First-principles data

C₂₆H₁₀F₄S₄ (P2₁/c)
functional: HSE06+D3(BJ)
calculated smallest direct gap: 2.848 eV
hole mass (harmonic mean over directions): 5.147 m_e

bismuth scandate (Pcca)
functional: PBEsol
calculated smallest direct gap: 2.258 eV

Zr₂SnS₂Se₄ (P3m1)
functional: MS-PBEl
calculated smallest direct gap: 1.123 eV

Pb₂H₃Cl (P3̄m1)
functional: HSE06
calculated smallest direct gap: 2.514 eV
median energy of the optical transitions: 4.813 eV

B8 barium monoxide
functional: r²SCAN
calculated smallest direct gap: 2.922 eV
expt.: BaO (NaCl type, Fm-3m): smallest direct gap 3.98 eV (single crystal, 2 K, direct gap at X point)

Ba2SnZr3O9 (P4/mmm)
functional: PBE0@PBE
calculated smallest direct gap: 5.043 eV

Cd₅MgSSe₅ (P3m1)
functional: r²SCAN
calculated smallest direct gap: 1.280 eV

CdSc₂SnO₆ (R3)
functional: GLLB-SC
calculated smallest direct gap: 4.961 eV

CH₃GeNO (Pnma)
functional: TASK
calculated smallest direct gap: 7.070 eV

cadmium aluminate (P2₁/m), +2% biaxial strain in the (001) plane, other dimensions held
functional: HSE06
calculated smallest direct gap: 4.126 eV

Se2S (P1)
functional: r²SCAN+rVV10
calculated smallest direct gap: 1.505 eV

Na2TlPO4 (I-42m)
functional: HSE06
calculated smallest direct gap: 4.772 eV

Ca₃FeNb₂O₉ (P3̄m1), at 12 GPa
functional: MS-B86bl
calculated smallest direct gap: 1.211 eV

lead hafnate (P4mm)
functional: r²SCAN
calculated smallest direct gap: 3.084 eV
expt.: PbHfO3 (perovskite, Pbam): band gap 3.4 eV (optical measurement)

Ga₂Te₂ClBr (Cm), on the lattice of Al2Te2ClBr
functional: HSE06+D3
calculated smallest direct gap: 2.164 eV
hole mass (harmonic mean over directions): 0.416 m_e

HgMg₂Zn₂STe₄ (P1)
functional: HLE16
calculated smallest direct gap: 1.839 eV

Cd₂ZnSSe₂ (Cmc2₁), +2.4% uniaxial strain along [100]
functional: r²SCAN
calculated smallest direct gap: 1.454 eV

Sn₃Ge₃STe₅ (Cm)
functional: M05-2X
remark: doubtful
calculated smallest direct gap: 2.101 eV

Cd3Ge5Se2Te6 (Cm)
functional: HSE06
remark: doubtful: the gap is so narrow that the bands may be crossed or inverted
calculated smallest direct gap: 0.623 eV

selenium (C2/c)
functional: HSEsol
calculated smallest direct gap: 1.256 eV
expt.: Se (P3221): smallest direct gap 1.95 eV (at an unstated temperature)

K2UO4 (I4/mmm), +3% biaxial strain in the (100) plane, other dimensions held
functional: HSE06
calculated smallest direct gap: 4.059 eV

UBi₂O₆ (P3̄m1), +1% biaxial strain in the (0001) plane
functional: PBEsol+SOC
calculated smallest direct gap: 1.571 eV

ZrPt₂Se₅Te (Cm)
functional: r²SCANh
calculated smallest direct gap: 1.092 eV

Bi₂SSe₂ (C2/m), at 0.5 GPa
functional: HSE06+D3(BJ)
calculated smallest direct gap: 1.538 eV